DFT results

DFT-PBEsol gives ScGdCuO4 (Cmcm) a net magnetic moment μ of 1.00 μB/atom. rev-vdW-DF2 gives trigonal WMoS2Se2 (P3m1, no. 156) a calculated smallest direct gap of 1.461 eV. In experiments on WMoS2Se2 (alloy, P63/mmc), the optical gap is 1.74 eV (nanostructure, UV-Vis absorbance). PET-OMat-S (machine-learned potential) predicts that CsRbGe2Cl6 (P4/mmm) has a lowest zone-center optical phonon frequency (negative if imaginary) of -138.9 cm⁻¹. PBE+D3(BJ) gives orthorhombic NbW2MoSe8 (Pmm2, no. 25) ((010) plane strained biaxially by -1.5%) a cell volume per atom of 19.6 Å³/atom. DFT-PBEsol predicts that beta-Li2BeSiO4 (+1.5% [010] uniaxial strain) has a cell volume per atom of 8.9 Å³/atom. In experiments on unstrained Li2BeSiO4 (Pc), the volume is 8.88 Å³/atom (diffraction). DFT-PBEsol predicts that monoclinic RuNi3Ge3Si (Pm, no. 6) ((001) plane strained biaxially by +2.4%) has a first-shell Ni bond distance (max.) of 2.938 Å and a perpendicular strain ε⊥ along the (001) normal of -2.242 %. DFT (LDA) predicts that CuZn3Sn2 (Pmm2) (+0.5% biaxial strain in the (100) plane) has a cell volume per atom of 18.2 Å³/atom. rSCAN gives a sheet of SnI2 a conduction band minimum below the vacuum level of 3.89 eV. PET-OMat-S+D3(BJ) (machine-learned potential) gives tetragonal SiS2 (I-42d, no. 122) an energy relative to the Ibam phase of 2.11 meV/atom. DFT-PBE gives rhombohedral Ga2NP (R3m, no. 160) (under an applied pressure of 12 GPa) a unit cell dimension a of 3.436 Å, a cell parameter along the c axis of 17.21 Å, a crystallographic density Dx of 5.221 g/cm³, a ⟨dNN⟩ of 2.033 Å, a shortest P–neighbor distance in the first coordination shell of 2.216 Å and a first-shell P bond distance (max.) of 2.292 Å. DFT-PBEsol gives orthorhombic Pb3Se2Te (Immm, no. 71) (remark: doubtful: it includes the strain energy of another functional's geometry) a formation energy per atom of -0.46 eV per atom. MEAM (force field) gives Fe3CoNi8 (P2/m) (+1.5% biaxial strain in the (010) plane) a cell volume per atom of 11.4 Å³/atom. PET-MAD-S 1.6 (machine-learned potential) predicts that trigonal In2GaAs2Sb (P3m1, no. 156) has a cell volume per atom of 28.6 Å³/atom. DFT-PBEsol gives rhombohedral BiAlAsSb (R3m, no. 160) a unit cell dimension a of 4.076 Å, a cell parameter along the c axis of 20.66 Å, a crystallographic density Dx of 7.253 g/cm³ and a ⟨dNN⟩ of 2.865 Å. rVV10 gives tetragonal Pb2TiSnO6 (P4mm, no. 99) a B0 of 74 GPa. SevenNet-0 (machine-learned potential) predicts that rhombohedral Nb2CN (R-3m, no. 166) has an energy relative to the P4/mmm ordering of -7.257 meV/atom. DFT-r2SCAN predicts that NbMoN2 (P-3m1) (+3% uniaxial strain along [0001]) has an electronic density of states near the Fermi level (within about 0.2 eV) of 0.408 states/eV per atom. DFT-PBEsol predicts that rock-salt RbH (Fm-3m) has a unit cell dimension a of 5.911 Å, a crystallographic density Dx of 2.781 g/cm³, a ⟨dNN⟩ of 2.955 Å, a shortest H–neighbor distance in the first coordination shell of 2.955 Å and a first-shell H bond distance (max.) of 2.955 Å. Measurements on RbH (Fm-3m) find a = 6.04 Å (NaCl type (B1)) and a density of 2.6 g/cm³ (rock salt, direct determination). DFT-PBEsol predicts that GaInO3 (C2/m) (at 4 GPa) has a unit cell dimension a of 11.12 Å, a length of lattice vector b of 3.123 Å, a cell parameter along the c axis of 6.682 Å, a crystallographic density Dx of 6.843 g/cm³, a ⟨dNN⟩ of 1.961 Å and a shortest In–neighbor distance in the first coordination shell of 2.053 Å. PBE+SOC gives InAuSb2 (P3m1) (on the lattice of InGaSb2) (remark: doubtful) an avg. Fermi velocity vF of 4.156 10⁵ m/s. PET-OMat-S (machine-learned potential) gives hexagonal MnCoGe (P63/mmc, no. 194) a formation energy per atom of -0.21 eV per atom. GFN1-xTB (tight binding) predicts that monoclinic GeSi5 (C2/m, no. 12) has a calculated smallest direct gap of 0.614 eV. PBE+U predicts that SrCaSn2O6 (P4/mmm) (remark: doubtful) has a harmonic average of the effective mass of holes over crystal directions of 1.035 mₑ. DFT-PBEsol predicts that triclinic SrFe2P4O14 (P-1, no. 2) (+3% biaxial strain in (001), no Poisson relaxation) (remark: not the ground state; doubtful) has a conduction-band effective mass of 6.11 mₑ.